Relaxed structures from a DFT study of Fe on Al's site in Al2O3 (R-3c)

They can include metastable forms and reference structures, such as a clean host or a free molecule. Learned potentials proposed many of the starting structures, and made any amorphous part.

A periodic cell (Al31FeO48, charge -2, net moment 3 μB), relaxed in DD-RSH-CAM:
80
Lattice="-4.7595 -8.2436 0 -9.5189 0 0 -4.7595 -2.7479 -8.6638" pbc="T T T"
Al -14.277 -8.245 -8.421
Al -9.511 -8.237 -8.414
Al -11.895 -4.131 -8.414
Al -7.146 -4.12 -8.413
O -13.417 -9.589 -7.584
O -8.445 -9.415 -7.641
O -11.163 -8.353 -7.578
O -15.87 -8.316 -7.583
O -13.541 -6.83 -7.585
O -8.777 -6.731 -7.583
O -10.955 -5.518 -7.584
O -6.217 -5.493 -7.58
O -13.446 -4.467 -7.64
O -8.817 -4.237 -7.582
O -11.17 -2.64 -7.579
O -6.656 -2.608 -7.639
Fe -4.755 -2.749 -6.956
Al -11.917 -6.882 -6.74
Al -7.115 -6.881 -6.74
Al -9.518 -2.724 -6.74
Al -11.839 -9.661 -6.263
Al -16.722 -9.648 -6.263
Al -9.517 -5.498 -6.263
Al -14.27 -5.426 -6.264
O -15.011 -9.734 -5.408
O -12.62 -8.139 -5.408
O -7.861 -8.118 -5.403
O -15.197 -6.866 -5.406
O -10.44 -6.865 -5.409
O -12.614 -5.622 -5.403
O -7.871 -5.615 -5.41
O -10.239 -4.015 -5.411
O -8.076 -2.755 -5.402
O -10.311 -9.657 -5.294
O -5.516 -4.107 -5.294
O -12.724 -2.73 -5.294
Al -14.275 -8.246 -4.589
Al -9.519 -8.239 -4.56
Al -11.889 -4.124 -4.56
Al -7.14 -4.13 -4.56
Al -4.76 -2.748 -4.215
Al -11.9 -6.873 -4.098
Al -7.134 -6.872 -4.097
Al -9.518 -2.745 -4.097
O -8.798 -6.974 -3.258
O -11.157 -5.379 -3.259
O -8.595 -4.134 -3.26
O -10.992 -8.216 -3.204
O -6.21 -8.245 -3.248
O -13.551 -6.984 -3.247
O -6.423 -5.413 -3.203
O -3.82 -4.117 -3.243
O -11.135 -2.858 -3.203
O -6.411 -2.875 -3.24
O -8.789 -1.258 -3.248
O -4.04 -1.252 -3.241
Al -9.516 -5.496 -2.402
Al -4.74 -5.485 -2.408
Al -7.135 -1.394 -2.408
Al -2.394 -1.366 -2.407
Al -9.535 -8.252 -1.938
Al -14.277 -8.246 -1.915
Al -11.893 -4.105 -1.939
Al -7.123 -4.137 -1.938
O -12.629 -8.363 -1.07
O -7.894 -8.357 -1.135
O -10.251 -6.754 -1.095
O -5.479 -6.762 -1.07
O -12.803 -5.474 -1.136
O -8.062 -5.507 -1.094
O -10.237 -4.235 -1.095
O -5.477 -4.24 -1.076
O -7.852 -2.665 -1.138
O -3.106 -2.629 -1.078
O -10.441 -1.37 -1.068
O -5.687 -1.381 -1.075
Al -7.171 -6.89 -0.231
Al -11.894 -6.832 -0.232
Al -9.481 -2.772 -0.232
Al -4.756 -2.75 -0.232

A periodic cell (Al31FeO48, charge -3, net moment 2 μB), relaxed in DD-RSH-CAM with forces of up to 0.15 eV/Å left:
80
Lattice="-4.7595 -8.2436 0 -9.5189 0 0 -4.7595 -2.7479 -8.6638" pbc="T T T"
Al -14.277 -8.245 -8.437
Al -9.518 -8.2 -8.419
Al -11.855 -4.145 -8.417
Al -7.176 -4.145 -8.417
O -13.437 -9.583 -7.602
O -8.418 -9.358 -7.619
O -15.857 -8.303 -7.603
O -11.17 -8.347 -7.579
O -13.539 -6.845 -7.602
O -8.771 -6.719 -7.596
O -10.947 -5.533 -7.594
O -6.216 -5.503 -7.579
O -13.405 -4.521 -7.615
O -8.83 -4.239 -7.594
O -11.161 -2.636 -7.579
O -6.728 -2.613 -7.613
Fe -4.761 -2.751 -7.121
Al -11.921 -6.889 -6.732
Al -7.11 -6.883 -6.733
Al -9.52 -2.719 -6.732
Al -9.516 -5.497 -6.277
Al -16.703 -9.641 -6.238
Al -11.854 -9.648 -6.235
Al -14.269 -5.445 -6.236
O -15.011 -9.741 -5.425
O -12.614 -8.137 -5.425
O -7.885 -8.107 -5.44
O -15.204 -6.859 -5.427
O -10.431 -6.861 -5.422
O -12.59 -5.609 -5.437
O -7.877 -5.609 -5.421
O -10.243 -4.025 -5.422
O -8.075 -2.778 -5.437
O -10.304 -9.669 -5.316
O -5.513 -4.096 -5.317
O -12.734 -2.729 -5.318
Al -9.526 -8.243 -4.573
Al -11.89 -4.115 -4.572
Al -7.135 -4.132 -4.572
Al -14.277 -8.243 -4.413
Al -4.756 -2.75 -4.241
Al -11.905 -6.867 -4.116
Al -7.136 -6.883 -4.117
Al -9.507 -2.745 -4.117
O -6.292 -8.255 -3.352
O -13.516 -6.91 -3.352
O -8.744 -1.325 -3.353
O -8.803 -6.972 -3.27
O -11.151 -5.376 -3.27
O -8.595 -4.143 -3.27
O -3.82 -4.12 -3.256
O -6.411 -2.873 -3.256
O -4.039 -1.251 -3.256
O -10.979 -8.217 -3.226
O -6.432 -5.404 -3.228
O -11.138 -2.871 -3.228
Al -4.734 -5.551 -2.459
Al -7.197 -1.369 -2.461
Al -2.342 -1.329 -2.459
Al -9.516 -5.498 -2.422
Al -9.529 -8.27 -1.957
Al -11.91 -4.098 -1.959
Al -7.107 -4.123 -1.959
O -12.524 -8.351 -1.088
O -7.881 -8.353 -1.137
O -10.236 -6.755 -1.105
O -5.542 -6.676 -1.088
O -12.805 -5.483 -1.141
O -8.069 -5.491 -1.105
O -10.244 -4.248 -1.103
O -5.476 -4.222 -1.082
O -7.86 -2.656 -1.14
O -3.121 -2.64 -1.083
O -10.484 -1.467 -1.092
O -5.673 -1.389 -1.083
Al -14.276 -8.246 -0.818
Al -4.756 -2.748 -0.257
Al -7.221 -6.862 -0.207
Al -11.85 -6.802 -0.211
Al -9.48 -2.823 -0.21

A periodic cell (Al31FeO48, charge -5, net moment 2 μB), relaxed in DD-RSH-CAM with forces of up to 0.12 eV/Å left:
80
Lattice="-4.7595 -8.2436 0 -9.5189 0 0 -4.7595 -2.7479 -8.6638" pbc="T T T"
Al -7.271 -4.138 -8.545
Al -14.265 -8.176 -8.434
Al -9.51 -8.235 -8.434
Al -12.067 -4.137 -8.2
O -6.438 -5.535 -7.762
O -8.47 -9.468 -7.653
O -13.409 -9.563 -7.623
O -11.159 -8.38 -7.583
O -15.877 -8.287 -7.62
O -13.504 -6.771 -7.558
O -8.81 -6.742 -7.623
O -10.959 -5.589 -7.626
O -8.878 -4.224 -7.634
O -11.126 -2.557 -7.63
O -6.665 -2.642 -7.649
Fe -4.753 -3.313 -7.389
Al -7.124 -6.839 -6.789
Al -9.526 -2.693 -6.766
Al -11.889 -6.95 -6.662
O -12.667 -4.179 -6.552
Al -16.728 -9.6 -6.273
Al -9.528 -5.503 -6.323
Al -11.821 -9.689 -6.247
Al -14.108 -5.417 -6.191
O -14.988 -9.731 -5.456
O -7.899 -8.052 -5.497
O -15.201 -6.817 -5.473
O -7.884 -5.576 -5.454
O -8.069 -2.798 -5.465
O -12.608 -8.238 -5.425
O -10.393 -6.88 -5.445
O -10.239 -4.026 -5.447
O -10.303 -9.658 -5.325
O -12.577 -5.868 -5.252
O -5.501 -4.062 -5.315
O -12.686 -2.428 -5.081
Al -12.007 -4.086 -4.891
Al -9.52 -8.232 -4.585
Al -7.127 -4.123 -4.586
Al -14.267 -8.268 -4.438
Al -7.144 -6.859 -4.177
Al -4.765 -2.699 -4.246
Al -9.531 -2.765 -4.124
Al -11.907 -6.891 -3.989
O -6.331 -8.254 -3.444
O -13.568 -6.966 -3.31
O -8.791 -6.941 -3.293
O -8.59 -4.15 -3.289
O -3.835 -4.144 -3.327
O -6.416 -2.868 -3.266
O -8.75 -1.349 -3.34
O -10.96 -8.223 -3.244
O -11.135 -5.419 -3.206
O -6.431 -5.412 -3.247
O -11.117 -2.888 -3.233
O -4.089 -1.192 -3.23
Al -2.38 -1.343 -2.576
Al -4.741 -5.56 -2.459
Al -9.515 -5.493 -2.414
Al -7.189 -1.368 -2.393
Al -11.909 -4.099 -2.055
Al -7.129 -4.115 -1.972
Al -9.559 -8.258 -1.948
O -12.483 -8.19 -1.263
O -10.641 -1.414 -1.251
O -7.87 -2.669 -1.158
O -3.227 -2.64 -1.185
O -7.938 -8.311 -1.132
O -10.211 -6.726 -1.107
O -5.52 -6.74 -1.056
O -12.82 -5.456 -1.15
O -8.053 -5.476 -1.101
O -5.503 -4.264 -1.119
O -10.226 -4.218 -1.1
O -5.708 -1.379 -1.117
Al -14.206 -8.359 -0.935
Al -4.838 -2.751 -0.301
Al -7.209 -6.872 -0.221
Al -11.846 -6.803 -0.249
Al -9.593 -2.682 -0.209

A periodic cell (Al31FeO48, charge +3, net moment 2 μB), relaxed in DD-RSH-CAM with forces of up to 0.16 eV/Å left:
80
Lattice="-4.7595 -8.2436 0 -9.5189 0 0 -4.7595 -2.7479 -8.6638" pbc="T T T"
Al -7.19 -4.263 -8.496
Al -11.865 -4.122 -8.455
Al -14.296 -8.25 -8.434
Al -9.566 -8.237 -8.423
O -13.328 -9.632 -7.59
O -15.941 -8.371 -7.583
O -11.193 -8.392 -7.563
O -8.802 -6.771 -7.588
O -13.557 -6.747 -7.611
O -10.973 -5.494 -7.594
O -6.205 -5.518 -7.597
O -8.782 -4.255 -7.605
O -6.478 -2.727 -7.642
O -11.176 -2.63 -7.572
O -8.609 -9.64 -7.523
O -13.529 -4.221 -7.547
Al -11.889 -6.847 -6.751
Al -9.511 -2.774 -6.79
Al -7.155 -6.883 -6.74
Fe -4.665 -2.768 -6.619
Al -14.284 -5.575 -6.275
Al -9.504 -5.508 -6.26
Al -16.571 -9.593 -6.213
Al -11.946 -9.501 -6.213
O -7.975 -2.75 -5.484
O -10.243 -9.754 -5.42
O -14.943 -9.73 -5.41
O -12.645 -8.09 -5.397
O -7.856 -8.14 -5.414
O -15.207 -6.881 -5.419
O -10.445 -6.869 -5.418
O -12.634 -5.628 -5.439
O -7.849 -5.608 -5.43
O -10.213 -4 -5.419
O -5.418 -4.031 -5.403
O -12.708 -2.723 -5.275
Al -9.491 -8.204 -4.563
Al -11.87 -4.229 -4.618
Al -7.125 -4.138 -4.568
Al -14.283 -8.215 -4.544
Al -9.384 -2.71 -4.183
Al -11.902 -6.883 -4.084
Al -7.139 -6.86 -4.102
Al -4.717 -2.748 -3.952
O -10.965 -8.245 -3.261
O -8.79 -6.964 -3.256
O -6.413 -5.37 -3.267
O -11.183 -5.345 -3.258
O -8.588 -4.089 -3.276
O -11.092 -2.705 -3.31
O -8.768 -1.247 -3.258
O -6.208 -8.219 -3.242
O -13.551 -6.975 -3.228
O -3.8 -4.136 -3.206
O -6.395 -2.86 -3.246
O -4.025 -1.238 -3.239
Al -9.519 -5.47 -2.443
Al -4.8 -5.522 -2.408
Al -7.136 -1.365 -2.412
Al -2.412 -1.251 -2.372
Al -14.263 -8.242 -1.917
Al -9.548 -8.223 -1.93
Al -7.148 -4.098 -1.931
Al -11.999 -4.24 -1.838
O -10.298 -4.205 -1.158
O -12.625 -8.364 -1.064
O -7.901 -8.358 -1.087
O -10.252 -6.739 -1.085
O -8.103 -5.46 -1.103
O -5.503 -4.26 -1.086
O -3.12 -2.666 -1.123
O -7.883 -2.624 -1.081
O -10.463 -1.375 -1.079
O -5.691 -1.375 -1.089
O -5.528 -6.793 -1.037
O -12.875 -5.566 -1.029
Al -7.217 -6.83 -0.31
Al -9.537 -2.776 -0.29
Al -11.873 -6.901 -0.241
Al -4.795 -2.769 -0.247

A periodic cell (Al31FeO48, charge -1, net moment 4 μB), relaxed in DD-RSH-CAM with forces of up to 0.16 eV/Å left:
80
Lattice="-4.7595 -8.2436 0 -9.5189 0 0 -4.7595 -2.7479 -8.6638" pbc="T T T"
Al -14.273 -8.247 -8.413
Al -9.509 -8.229 -8.425
Al -11.887 -4.136 -8.429
Al -7.158 -4.128 -8.432
O -13.386 -9.605 -7.576
O -8.491 -9.478 -7.627
O -11.161 -8.36 -7.577
O -15.888 -8.329 -7.575
O -13.544 -6.799 -7.577
O -8.78 -6.738 -7.585
O -10.965 -5.512 -7.586
O -6.215 -5.489 -7.577
O -13.486 -4.388 -7.635
O -8.807 -4.234 -7.586
O -11.173 -2.639 -7.578
O -6.566 -2.621 -7.635
Fe -4.758 -2.758 -6.84
Al -11.901 -6.881 -6.739
Al -7.126 -6.869 -6.737
Al -9.522 -2.741 -6.738
Al -16.669 -9.619 -6.261
Al -11.882 -9.632 -6.257
Al -14.27 -5.481 -6.254
Al -9.517 -5.496 -6.263
O -15 -9.732 -5.411
O -12.626 -8.131 -5.412
O -7.862 -8.123 -5.408
O -15.2 -6.874 -5.411
O -10.441 -6.865 -5.414
O -12.616 -5.616 -5.41
O -7.869 -5.613 -5.413
O -10.242 -4.013 -5.414
O -8.068 -2.753 -5.41
O -10.292 -9.687 -5.34
O -5.5 -4.086 -5.332
O -12.76 -2.722 -5.345
Al -14.275 -8.244 -4.579
Al -9.525 -8.242 -4.567
Al -11.893 -4.114 -4.568
Al -7.134 -4.133 -4.566
Al -11.896 -6.868 -4.095
Al -7.138 -6.872 -4.095
Al -9.514 -2.75 -4.096
Al -4.761 -2.75 -4.14
O -6.213 -8.247 -3.252
O -13.549 -6.982 -3.251
O -8.796 -6.98 -3.255
O -11.163 -5.376 -3.257
O -8.592 -4.132 -3.257
O -8.788 -1.26 -3.252
O -10.985 -8.228 -3.222
O -6.42 -5.403 -3.219
O -3.824 -4.114 -3.242
O -11.148 -2.859 -3.224
O -6.407 -2.872 -3.241
O -4.042 -1.257 -3.243
Al -9.517 -5.498 -2.406
Al -4.747 -5.491 -2.407
Al -7.138 -1.387 -2.408
Al -2.389 -1.37 -2.41
Al -14.276 -8.245 -1.928
Al -9.531 -8.247 -1.934
Al -11.892 -4.11 -1.934
Al -7.128 -4.135 -1.934
O -12.632 -8.365 -1.075
O -7.887 -8.359 -1.116
O -10.249 -6.753 -1.085
O -5.476 -6.764 -1.076
O -12.808 -5.478 -1.117
O -8.065 -5.504 -1.085
O -10.237 -4.238 -1.086
O -5.479 -4.239 -1.079
O -7.855 -2.659 -1.118
O -3.11 -2.632 -1.081
O -10.443 -1.368 -1.079
O -5.686 -1.381 -1.08
Al -7.153 -6.884 -0.24
Al -11.899 -6.848 -0.236
Al -9.497 -2.761 -0.241
Al -4.759 -2.75 -0.236

A periodic cell (Al31FeO48, charge +1, net moment 4 μB), relaxed in DD-RSH-CAM with forces of up to 0.17 eV/Å left:
80
Lattice="-4.7595 -8.2436 0 -9.5189 0 0 -4.7595 -2.7479 -8.6638" pbc="T T T"
Al -11.857 -4.116 -8.452
Al -14.28 -8.245 -8.431
Al -9.543 -8.218 -8.448
Al -7.157 -4.135 -8.438
O -13.379 -9.612 -7.586
O -8.595 -9.595 -7.564
O -15.937 -8.361 -7.584
O -11.178 -8.36 -7.583
O -8.796 -6.757 -7.585
O -13.549 -6.74 -7.588
O -10.973 -5.493 -7.589
O -6.202 -5.493 -7.579
O -13.519 -4.238 -7.568
O -8.798 -4.239 -7.587
O -11.178 -2.629 -7.577
O -6.49 -2.628 -7.603
Al -11.885 -6.864 -6.743
Al -7.149 -6.872 -6.744
Al -9.523 -2.76 -6.739
Fe -4.767 -2.75 -6.726
Al -11.958 -9.604 -6.291
Al -14.273 -5.553 -6.256
Al -9.515 -5.493 -6.262
Al -16.62 -9.613 -6.23
O -14.991 -9.734 -5.406
O -10.266 -9.746 -5.42
O -12.63 -8.127 -5.422
O -7.863 -8.133 -5.415
O -15.202 -6.881 -5.416
O -10.437 -6.872 -5.421
O -12.625 -5.614 -5.417
O -7.859 -5.609 -5.42
O -10.241 -4.011 -5.413
O -5.463 -4.026 -5.407
O -12.786 -2.727 -5.35
O -8.061 -2.748 -5.421
Al -14.272 -8.247 -4.561
Al -9.493 -8.208 -4.561
Al -11.878 -4.137 -4.562
Al -7.167 -4.119 -4.559
Al -11.895 -6.874 -4.098
Al -7.125 -6.867 -4.092
Al -9.52 -2.745 -4.087
Al -4.723 -2.756 -4.026
O -10.964 -8.255 -3.271
O -8.781 -6.98 -3.255
O -11.167 -5.388 -3.253
O -6.402 -5.374 -3.262
O -6.4 -2.863 -3.256
O -6.207 -8.245 -3.248
O -13.544 -6.987 -3.25
O -8.589 -4.118 -3.247
O -3.826 -4.134 -3.233
O -11.16 -2.866 -3.234
O -8.786 -1.259 -3.248
O -4.03 -1.252 -3.248
Al -9.515 -5.5 -2.415
Al -4.756 -5.508 -2.411
Al -7.138 -1.375 -2.421
Al -2.369 -1.372 -2.409
Al -14.271 -8.245 -1.925
Al -9.511 -8.247 -1.928
Al -11.899 -4.127 -1.922
Al -7.137 -4.121 -1.922
O -12.616 -8.355 -1.078
O -7.869 -8.365 -1.097
O -10.243 -6.762 -1.095
O -5.487 -6.759 -1.081
O -12.825 -5.504 -1.075
O -8.065 -5.494 -1.089
O -10.248 -4.25 -1.083
O -5.486 -4.236 -1.087
O -7.871 -2.629 -1.082
O -3.106 -2.638 -1.083
O -10.436 -1.372 -1.074
O -5.682 -1.377 -1.091
Al -11.874 -6.868 -0.259
Al -7.154 -6.874 -0.263
Al -9.536 -2.77 -0.275
Al -4.755 -2.75 -0.241

A periodic cell (Al31FeO48, charge -4, net moment 1 μB), relaxed in DD-RSH-CAM with forces of up to 0.14 eV/Å left:
80
Lattice="-4.7595 -8.2436 0 -9.5189 0 0 -4.7595 -2.7479 -8.6638" pbc="T T T"
Al -7.243 -4.139 -8.512
Al -14.265 -8.162 -8.439
Al -9.515 -8.227 -8.438
Al -11.98 -4.115 -8.289
O -8.481 -9.5 -7.684
O -6.317 -5.509 -7.672
O -6.631 -2.618 -7.671
O -13.405 -9.547 -7.619
O -11.165 -8.36 -7.581
O -15.88 -8.284 -7.627
O -13.536 -6.687 -7.571
O -8.78 -6.742 -7.623
O -10.936 -5.583 -7.622
O -8.846 -4.225 -7.621
O -11.124 -2.56 -7.615
Fe -4.747 -3.168 -7.278
Al -7.116 -6.848 -6.774
Al -9.517 -2.688 -6.76
Al -11.887 -6.93 -6.675
O -12.771 -4.246 -6.703
Al -11.831 -9.667 -6.253
Al -16.717 -9.598 -6.278
Al -9.52 -5.506 -6.315
Al -14.17 -5.472 -6.204
O -14.992 -9.735 -5.452
O -7.9 -8.071 -5.498
O -15.2 -6.841 -5.461
O -10.268 -4.029 -5.466
O -8.069 -2.796 -5.477
O -12.614 -8.217 -5.43
O -10.4 -6.882 -5.439
O -7.88 -5.589 -5.448
O -5.504 -4.086 -5.358
O -10.303 -9.678 -5.332
O -12.592 -5.847 -5.271
O -12.717 -2.483 -5.161
Al -12.043 -4.115 -4.988
Al -9.521 -8.243 -4.587
Al -7.134 -4.125 -4.591
Al -14.272 -8.271 -4.419
Al -7.147 -6.868 -4.162
Al -4.762 -2.713 -4.234
Al -9.553 -2.765 -4.122
Al -11.903 -6.886 -4.007
O -6.328 -8.252 -3.427
O -13.55 -6.976 -3.301
O -8.796 -6.955 -3.29
O -8.594 -4.146 -3.288
O -3.849 -4.144 -3.338
O -6.415 -2.878 -3.265
O -8.748 -1.357 -3.342
O -10.978 -8.232 -3.226
O -11.134 -5.419 -3.216
O -6.432 -5.415 -3.241
O -11.128 -2.861 -3.228
O -4.084 -1.212 -3.237
Al -2.376 -1.331 -2.554
Al -4.733 -5.567 -2.468
Al -9.522 -5.495 -2.425
Al -7.197 -1.373 -2.415
Al -11.915 -4.097 -2.088
Al -7.124 -4.114 -1.969
Al -9.559 -8.259 -1.947
O -12.49 -8.261 -1.16
O -12.819 -5.462 -1.164
O -10.638 -1.393 -1.22
O -7.945 -8.316 -1.13
O -10.217 -6.724 -1.105
O -8.057 -5.461 -1.092
O -5.497 -4.265 -1.115
O -10.234 -4.206 -1.103
O -3.196 -2.651 -1.144
O -7.874 -2.645 -1.122
O -5.709 -1.386 -1.091
O -5.508 -6.759 -1.028
Al -14.222 -8.36 -0.842
Al -11.842 -6.783 -0.256
Al -4.808 -2.763 -0.293
Al -9.599 -2.678 -0.259
Al -7.218 -6.865 -0.228

A periodic cell (Al31FeO48, charge -4, net moment 3 μB), relaxed in DD-RSH-CAM:
80
Lattice="-4.7595 -8.2436 0 -9.5189 0 0 -4.7595 -2.7479 -8.6638" pbc="T T T"
Al -9.516 -8.202 -8.452
Al -7.238 -4.142 -8.5
Al -14.262 -8.165 -8.444
Al -12.04 -4.118 -8.269
O -8.466 -9.44 -7.678
O -6.66 -2.63 -7.664
O -13.412 -9.553 -7.621
O -11.166 -8.363 -7.59
O -15.871 -8.281 -7.616
O -13.535 -6.697 -7.582
O -8.773 -6.725 -7.625
O -10.943 -5.577 -7.624
O -6.265 -5.481 -7.642
O -8.852 -4.225 -7.622
O -11.145 -2.568 -7.608
Fe -4.688 -2.96 -7.179
Al -7.113 -6.835 -6.773
Al -9.526 -2.697 -6.766
Al -11.895 -6.934 -6.675
O -12.824 -4.308 -6.689
Al -11.851 -9.674 -6.255
Al -16.683 -9.57 -6.27
Al -9.526 -5.508 -6.319
Al -14.196 -5.484 -6.198
O -14.995 -9.734 -5.45
O -7.896 -8.064 -5.493
O -15.206 -6.851 -5.452
O -7.88 -5.588 -5.456
O -10.284 -4.032 -5.47
O -8.082 -2.804 -5.477
O -10.301 -9.687 -5.356
O -12.619 -8.229 -5.431
O -10.399 -6.887 -5.449
O -12.597 -5.872 -5.261
O -5.509 -4.096 -5.346
O -12.722 -2.494 -5.203
Al -12.061 -4.137 -5.005
Al -9.523 -8.248 -4.596
Al -7.136 -4.128 -4.594
Al -14.266 -8.277 -4.409
Al -7.146 -6.873 -4.157
Al -4.764 -2.721 -4.233
Al -9.558 -2.771 -4.119
Al -11.9 -6.89 -3.996
O -6.329 -8.257 -3.422
O -13.549 -6.979 -3.299
O -8.797 -6.96 -3.292
O -8.597 -4.156 -3.297
O -3.845 -4.145 -3.345
O -6.413 -2.878 -3.277
O -8.748 -1.366 -3.34
O -10.968 -8.242 -3.243
O -11.13 -5.424 -3.213
O -6.431 -5.42 -3.239
O -11.13 -2.849 -3.219
O -4.077 -1.224 -3.249
Al -4.731 -5.576 -2.466
Al -2.376 -1.326 -2.533
Al -9.519 -5.5 -2.425
Al -7.194 -1.377 -2.413
Al -11.911 -4.097 -2.094
Al -9.557 -8.263 -1.955
Al -7.121 -4.125 -1.979
O -12.485 -8.238 -1.186
O -12.814 -5.454 -1.164
O -10.632 -1.393 -1.191
O -7.941 -8.321 -1.137
O -10.213 -6.728 -1.105
O -8.057 -5.469 -1.098
O -5.491 -4.261 -1.121
O -10.235 -4.212 -1.105
O -7.862 -2.669 -1.147
O -3.188 -2.649 -1.138
O -5.708 -1.383 -1.108
O -5.504 -6.762 -1.026
Al -14.203 -8.371 -0.821
Al -11.839 -6.781 -0.262
Al -9.571 -2.69 -0.288
Al -4.817 -2.746 -0.295
Al -7.216 -6.87 -0.234

A periodic cell (Al31FeO48, charge +3, net moment 4 μB), relaxed in HSE06 with forces of up to 0.16 eV/Å left:
80
Lattice="-4.7595 -8.2436 0 -9.5189 0 0 -4.7595 -2.7479 -8.6638" pbc="T T T"
Al -11.88 -4.089 -8.472
Al -14.278 -8.249 -8.431
Al -9.518 -8.237 -8.399
Al -7.109 -4.147 -8.442
O -13.322 -9.632 -7.597
O -15.954 -8.374 -7.597
O -11.164 -8.367 -7.596
O -8.783 -6.752 -7.573
O -13.547 -6.734 -7.596
O -10.985 -5.517 -7.625
O -6.188 -5.494 -7.572
O -8.757 -4.232 -7.571
O -11.177 -2.629 -7.579
O -8.648 -9.667 -7.515
O -13.548 -4.15 -7.514
O -6.32 -2.665 -7.524
Al -11.899 -6.888 -6.739
Al -7.133 -6.874 -6.736
Al -9.51 -2.759 -6.746
Fe -4.748 -2.754 -6.648
Al -11.94 -9.601 -6.26
Al -14.279 -5.559 -6.253
Al -16.608 -9.601 -6.246
Al -9.482 -5.52 -6.227
O -10.258 -9.769 -5.413
O -14.992 -9.746 -5.419
O -12.626 -8.131 -5.431
O -7.861 -8.147 -5.421
O -15.198 -6.885 -5.405
O -10.435 -6.882 -5.427
O -12.626 -5.601 -5.428
O -7.838 -5.614 -5.405
O -10.247 -4.031 -5.443
O -5.451 -4.004 -5.41
O -8.05 -2.752 -5.43
O -12.842 -2.738 -5.392
Al -14.27 -8.262 -4.569
Al -9.483 -8.221 -4.555
Al -11.856 -4.171 -4.571
Al -7.173 -4.115 -4.571
Al -11.878 -6.898 -4.106
Al -7.124 -6.872 -4.08
Al -9.528 -2.744 -4.095
Al -4.762 -2.753 -3.97
O -10.954 -8.264 -3.277
O -13.52 -7.03 -3.27
O -8.613 -4.122 -3.261
O -11.202 -2.877 -3.28
O -6.204 -8.244 -3.24
O -8.777 -6.983 -3.248
O -11.2 -5.399 -3.248
O -6.388 -5.358 -3.234
O -3.894 -4.144 -3.173
O -6.425 -2.861 -3.232
O -8.793 -1.274 -3.248
O -4.018 -1.26 -3.238
Al -4.734 -5.619 -2.479
Al -9.538 -5.505 -2.423
Al -7.142 -1.352 -2.426
Al -2.364 -1.374 -2.416
Al -7.219 -4.085 -1.959
Al -14.279 -8.273 -1.921
Al -9.493 -8.241 -1.919
Al -11.922 -4.132 -1.916
O -7.833 -8.353 -1.058
O -12.627 -8.339 -1.078
O -10.23 -6.76 -1.095
O -5.487 -6.729 -1.09
O -12.877 -5.497 -1.055
O -8.072 -5.463 -1.095
O -10.271 -4.257 -1.096
O -7.895 -2.603 -1.068
O -3.096 -2.633 -1.082
O -10.43 -1.385 -1.067
O -5.674 -1.351 -1.077
O -5.592 -4.103 -0.937
Al -11.851 -6.873 -0.282
Al -7.155 -6.818 -0.299
Al -9.551 -2.798 -0.284
Al -4.693 -2.647 -0.201

A periodic cell (Al31FeO48, charge +2, net moment 3 μB), relaxed in HSE06 with forces of up to 0.24 eV/Å left:
80
Lattice="-4.7595 -8.2436 0 -9.5189 0 0 -4.7595 -2.7479 -8.6638" pbc="T T T"
Al -14.274 -8.246 -8.431
Al -9.549 -8.219 -8.449
Al -7.14 -4.167 -8.448
Al -11.86 -4.107 -8.449
O -13.329 -9.635 -7.593
O -15.95 -8.368 -7.597
O -11.177 -8.37 -7.583
O -8.797 -6.767 -7.586
O -13.549 -6.73 -7.595
O -10.977 -5.485 -7.589
O -6.195 -5.499 -7.582
O -8.775 -4.238 -7.588
O -11.179 -2.619 -7.582
O -8.665 -9.664 -7.522
O -13.55 -4.152 -7.522
O -6.334 -2.67 -7.525
Al -11.886 -6.859 -6.746
Al -7.152 -6.87 -6.745
Al -9.512 -2.765 -6.745
Fe -4.758 -2.75 -6.666
Al -16.603 -9.594 -6.254
Al -11.946 -9.585 -6.256
Al -14.281 -5.554 -6.258
Al -9.516 -5.499 -6.261
O -10.26 -9.764 -5.416
O -14.99 -9.732 -5.419
O -12.635 -8.12 -5.418
O -7.869 -8.144 -5.429
O -15.205 -6.883 -5.419
O -10.441 -6.875 -5.423
O -12.632 -5.603 -5.428
O -7.861 -5.609 -5.423
O -10.25 -4.01 -5.426
O -5.457 -4.005 -5.419
O -12.851 -2.726 -5.426
O -8.051 -2.747 -5.429
Al -14.277 -8.244 -4.557
Al -9.492 -8.207 -4.559
Al -11.877 -4.161 -4.562
Al -7.18 -4.119 -4.559
Al -11.898 -6.883 -4.093
Al -7.125 -6.866 -4.095
Al -9.527 -2.74 -4.093
Al -4.753 -2.748 -3.984
O -10.96 -8.26 -3.273
O -8.774 -6.982 -3.251
O -11.177 -5.395 -3.25
O -6.403 -5.367 -3.272
O -8.601 -4.11 -3.251
O -11.186 -2.865 -3.274
O -6.212 -8.242 -3.247
O -13.546 -6.984 -3.248
O -3.835 -4.136 -3.246
O -6.415 -2.857 -3.247
O -8.79 -1.26 -3.247
O -4.018 -1.256 -3.245
Al -9.517 -5.497 -2.425
Al -4.767 -5.513 -2.416
Al -7.143 -1.363 -2.417
Al -2.358 -1.377 -2.417
Al -14.273 -8.246 -1.924
Al -9.495 -8.249 -1.92
Al -11.91 -4.137 -1.922
Al -7.144 -4.104 -1.922
O -7.838 -8.361 -1.061
O -12.62 -8.347 -1.072
O -10.22 -6.766 -1.093
O -5.495 -6.764 -1.074
O -12.832 -5.518 -1.062
O -8.067 -5.475 -1.093
O -10.26 -4.256 -1.094
O -5.491 -4.236 -1.09
O -7.878 -2.616 -1.062
O -3.106 -2.643 -1.089
O -10.432 -1.381 -1.073
O -5.676 -1.371 -1.091
Al -11.848 -6.873 -0.289
Al -7.155 -6.831 -0.289
Al -9.544 -2.788 -0.291
Al -4.759 -2.75 -0.243
